Si₃GeC₂ (Cmc2₁) (under uniaxial strain of -0.5% in the [100] direction) was studied in GLLB-SC, where its electron effective mass equals 0.32 m_e.

Within PET-OMAD-S (machine-learned potential), Mg₂CdBN₃ (P6₃/mmc) is found to have a bulk modulus of 101 GPa.

Within PBEsol, V₂CrCu (P4/mmm) is found to have a lowest optical phonon at the zone centre (negative if imaginary) of 140.9 cm⁻¹.

Sc₂In₂P₃F₃ (C2) was studied in mTASK, where its onset of strong absorption (10 per μm) equals 2.523 eV, its reflectance at 589 nm equals 23.96 %, its refractive index at 589 nm equals 2.907, its extinction coefficient at 589 nm equals 0.166, its refractive index at 193 nm equals 1.340 and its extinction coefficient at 193 nm equals 1.518.

Within PET-OMat-S (machine-learned potential), Ta₇Nb (C2/m) is found to have a lowest optical phonon at the zone centre (negative if imaginary) of 83.90 cm⁻¹.

Within HSE06, Hf₄CrC₂N₃ (I4mm) (in the unit cell of Ti₄CrC₂N₃) is found to have a density of states within about 0.2 eV of the Fermi level of 0.183 states/eV per atom, a spin polarisation near the Fermi level of 12.35 % and a largest spin moment on one atom of 2.277 μB.

Within HSE06, CrRh₃ (Pm3̄m) (noncoplanar tetrahedral spin state) is found to have a calculated band gap of 0.00 eV.

Within HSE06, SrLaVO₄ (Fmm2) (remark: doubtful: it includes the strain energy of another functional's geometry) is found to have an energy relative to the Cmmm structure of 4.32 meV/atom.

InGaAlTe₃ (Cm) was studied in r²SCAN+D3(BJ), where its hole mass (harmonic mean over directions) equals 0.657 m_e.

Within LDA, LaMnGe (P4/nmm) is found to have a volume of 19.7 Å³/atom.

Hg₃STe₂ (C2) (ordered C2 structure with 48% unlike-atom pairs) was studied in HSE06, where its volume equals 33.1 Å³/atom.

Within PBEsol, MgSc₂S₄ (Fd3̄m) (under uniaxial strain of +1.5% in the [001] direction) is found to have a density of 2.709 g/cm³, a mean distance to the nearest neighbour of 2.476 Å, a shortest distance from Sc to its first shell of neighbours of 2.563 Å, a longest distance from Sc to its first shell of neighbours of 2.574 Å and a mean transverse strain of -0.611 %.

Ba₂RuCoO₆ (Fm3̄m) was studied in PBEsol, where its refractive index at 589 nm equals 2.676, its refractive index at 193 nm equals 1.881 and its extinction coefficient at 193 nm equals 0.385.

Within LDA, Zr₂Ni₃Si₄ (P3̄m1) (remark: doubtful: it includes the strain energy of another functional's geometry) is found to have a formation energy of -0.47 eV/atom.

Within optB88-vdW, CdSnBi₂ (Pmmn) is found to have a density of states within about 0.2 eV of the Fermi level of 0.485 states/eV per atom.

BaMgAg₂Nb₂O₈ (P3̄) was studied in r2SCAN, where its calculated smallest direct gap equals 3.310 eV.

Zn₂SeS (P4̄m2) was studied in LDA, where its hole mass (harmonic mean over directions) equals 0.309 m_e.

As measured, PuSb (Fm-3m) has a saturation moment per atom of 0.34 μB (single crystal, 5 K, SQUID magnetization). PuSb (P4/mmm) was studied in PBEsol, where its magnetic moment equals 2.91 μB/atom.

Within r2SCAN, MnBAsO (Pmc2₁) is found to have a magnetic moment of 0.00 μB/atom.

Within PET-MAD-S 1.6 (machine-learned potential), Ni₃ZnO₇ (R3̄) is found to have a shear modulus (Hill average) of 47.82 GPa, a Young's modulus (Hill average) of 125.8 GPa, an elastic constant C11 of 315.4 GPa, an elastic constant C12 of 92.43 GPa, an elastic constant C13 of 56.11 GPa and an elastic constant C33 of 115.4 GPa.

Within rev-vdW-DF2, SbAs5S3Se6 (Cm) (-3% uniaxial strain along [100]) (remark: doubtful: the gap is so narrow that the bands may be inverted) is found to have a hole mass (harmonic mean over directions) of 0.257 m_e.

CrPt₃Se₈ (C2/m) was studied in rev-vdW-DF2, where its formation energy equals -0.38 eV/atom.

MgCd2Sn2O5 (Cm) was studied in HISS, where its calculated band gap equals 1.88 eV.

Within rev-vdW-DF2, ICl₃ (P1̄) (remark: doubtful) is found to have an electron effective mass of 0.57 m_e.